Computed values

tetragonal NiAu₄Cu (space group P4/mmm); r²SCAN; density 16.42 g/cm³; mean distance to the nearest neighbour 2.652 Å; lattice constant a 2.902 Å; lattice constant c 10.93 Å; mean distance from the Cu site to its 12 nearest neighbours 2.748 Å
rhombohedral HgGa₄Sb₄S (space group R3m); PET-OMat-S (machine-learned potential); elastic constant C44 22.59 GPa; Poisson's ratio (Hill average) 0.259; longitudinal speed of sound in a polycrystal 3.742 km/s; transverse speed of sound in a polycrystal 2.133 km/s; elastic Debye temperature 228.4 K
tetragonal LaAu₅ (space group P4/mmm); PET-OMAD-S (machine-learned potential); elastic constant C44 30.96 GPa; Poisson's ratio (Hill average) 0.429
La3NOS2 (space group C2/m), +0.75% shear strain between [100] and [010]; PBE0; theoretical smallest direct gap 3.646 eV
CuAlCl4 (space group I-4); r2SCAN+D3(BJ)+SOC; theoretical smallest direct gap 3.284 eV [experimental value: CuAlCl4 (P-42c): optical gap 4.39 eV (powder, diffuse reflectance)]
LaPdGa2Al4 (space group P4/mmm); PBEsol (remark: without LO-TO splitting); highest zone-center phonon 344 cm-1
Sc3In2YN6 (space group P2/m); TASK; theoretical band gap 1.59 eV
KCdClBr2 (space group P21/m); r²SCAN; electron effective mass 0.41 m_e